Calculated properties

crystal; space group; system; observed; functional; remark; result
TaNbLi2O6; R-3, #148; -; -; HSE06@PBE; -; calculated direct band gap 4.847 eV
MoWSe3Te; P3m1, #156; uniaxial [0001] strain of -2.4%, laterally clamped; -; HSE06; -; calculated band-gap energy 0.94 eV
Al2InAs3; P3m1, #156; -; -; PET-MAD-S 1.6 (machine-learned potential); -; formation enthalpy -0.51 eV/atom
hexagonal InN; -; -; "C12 104 GPa (wurtzite, 300 K); InN (P63mc): C11 225 GPa (film, grazing-incidence inelastic x-ray scattering), C13 108 GPa (film, grazing-incidence inelastic x-ray scattering), C33 265 GPa (film, grazing-incidence inelastic x-ray scattering)"; GFN1-xTB (tight binding); -; "Voigt–Reuss–Hill shear modulus 28.54 GPa; Young's modulus E in the Hill approximation 76.19 GPa; C11 118.6 GPa; C12 56.93 GPa; C13 52.32 GPa; C33 130.7 GPa"
GeScSb3Te7; P3m1, #156; -; -; PET-OMat-S (machine-learned potential); doubtful: it includes the strain energy of another functional's geometry; formation enthalpy -0.34 eV/atom
Ge2SiN4; Cc, #9; -; -; GGA-PBEsol; -; "shortest center-to-vertex distance in the Ge coordination polyhedron 1.822 Å; longest Ge–neighbour distance in the first coordination sphere 1.875 Å"
PbGeSi14; P-42m; -; -; GFN1-xTB (tight binding); -; B0 77 GPa
KO3Br; R3m, #160; ε_[1-100] = +0.8%, uniaxial; unstrained KO3Br (trigonal, R3m): refractive index 1.599 (at 589 nm, along c); GGA-PBE; -; "lowest ω_opt(Γ) (< 0 if imaginary) 68.30 cm⁻¹; average high-frequency dielectric constant 2.716; isotropically averaged refractive index n(λ → ∞) 1.648"
trigonal GeSb4Te7; -; biaxially strained by +1.2% in the (0001) plane; GeSb4Te7 (amorphous): optical gap 0.5 eV (film, optical transmission); rev-vdW-DF2; doubtful: the gap is so narrow that the bands may be crossed or inverted; calculated band-gap energy 0.10 eV
YbCrMnBi2; P3m1; +3% biaxial strain in the (0001) plane; -; GGA-PBE; 4f moments left out; net magnetization 0.10 μB per atom
ordered Ga0.5Al0.5As; P3m1, #156; pressure: 1 GPa; -; MS2; -; electron effective mass m* 0.11 m0
Ga4PN3; P-43m, #215; biaxially strained by +1% in the (111) plane; -; GGA-PBEsol; -; "unit-cell edge length a 4.765 Å; crystallographic density Dx 5.401 g cm⁻³; average nearest-neighbor distance 2.035 Å; shortest center-to-vertex distance in the Ga coordination polyhedron 2.007 Å; longest Ga–neighbour distance in the first coordination sphere 2.226 Å; strain perpendicular to the (111) plane -0.528 %"
TiZrLi4Si2O10; P4mm, #99; +2.4% (001) biaxial strain, out-of-plane dimension fixed; -; rigid-ion Morse (force field); doubtful: it relaxed to a cell whose proportions differ from the given one's by over 8%; "elastic strain energy 14.66 meV per atom; mean in-plane stress σ∥ (positive = tensile) 8.905 GPa"
ordered MoSe1.5Te0.5; P3m1, #156; biaxially strained by +0.5% in the (0001) plane; MoSe1.5Te0.5 (alloy, P63/mmc): optical gap 1.42 eV (1 layer, photoluminescence peak); GW (G₀W₀@PBE); -; calculated direct band gap 1.425 eV
AlSc3O6; R3, #146; -; -; GGA-PBE; doubtful; electron effective mass m* 2.62 m0
Ni7Ge2Si2; P3m1; at 2 GPa; -; PET-OMat-S (machine-learned potential); -; atomic volume 11.9 A^3/atom
Cu3Se2; Cmm2, #35; biaxially strained by -2.4% in the (001) plane; -; r²SCAN; -; "longest Cu–neighbour distance in the first coordination sphere 2.593 Å; strain perpendicular to the (001) plane 3.067 %"
ordered AlP0.5Sb0.5; R3m, #160; -; -; revTPSS; -; atomic volume 24.8 A^3/atom
GaSbP6; R3m, #160; biaxially strained by -1% in the (0001) plane; -; GGA-PBEsol; -; "density of states within about 0.2 eV of the Fermi energy 0.210 states/eV per atom; elastic strain energy 1.719 meV per atom; mean in-plane stress σ∥ (positive = tensile) -1.401 GPa"
BiNbNa2O6; R3, #146; -; -; MACE-MPA-0 (machine-learned potential); -; lowest ω_opt(Γ) (< 0 if imaginary) 108.3 cm⁻¹
Ga5AlAs6; P3m1; -; -; GGA-PBEsol; -; "Voigt–Reuss–Hill shear modulus 41.51 GPa; Young's modulus E in the Hill approximation 104.3 GPa; C11 134.3 GPa; C12 44.42 GPa; C13 35.71 GPa"
W5Ge3; P63/mcm; -; -; RPBE; -; density of states within about 0.4 eV of the Fermi energy 0.687 states/eV per atom
ordered Mg0.5Zn0.5O; Cmmm, #65; -; -; LDA; -; atomic volume 12.1 A^3/atom
Hg2AsCl; R3m, #160; -; -; revPBE; doubtful; ⟨vF⟩ 3.263 10⁵ m/s
RuOS; Pmn21, #31; -; -; SevenNet-l3i5 (machine-learned potential); -; atomic volume 13.2 A^3/atom
AlMoN2; P4/mmm, #123; lattice fixed to that of MoVN2; -; PET-OMAD-S (machine-learned potential); -; lowest ω_opt(Γ) (< 0 if imaginary) 219.3 cm⁻¹
zinc-blende BP; -; ε_[111] = -4.5%, uniaxial; -; PET-OMat-S (machine-learned potential); -; "elastic strain energy 29.76 meV per atom; uniaxial stress (tension positive) -18.35 GPa"
MgCNi3; Pm-3m; -; -; vdW-DF2; -; density of states within about 0.2 eV of the Fermi energy 0.889 states/eV per atom
ordered Sn0.5Ge0.5; P63mc, #186; ε_[0001] = +1.2%, uniaxial; -; r²SCAN; -; atomic volume 29.0 A^3/atom
In2Ga3P2As3; Imm2; -; -; r²SCAN; -; calculated band-gap energy 0.78 eV
RuB4; Pnnm, #58; pressure: 2 GPa; -; MACE-MPA-0 (machine-learned potential); -; atomic volume 8.0 A^3/atom
Pb2KPCl2; P-6m2, #187; pressure: 6 GPa; -; GGA-PBEsol; -; calculated band-gap energy 0.00 eV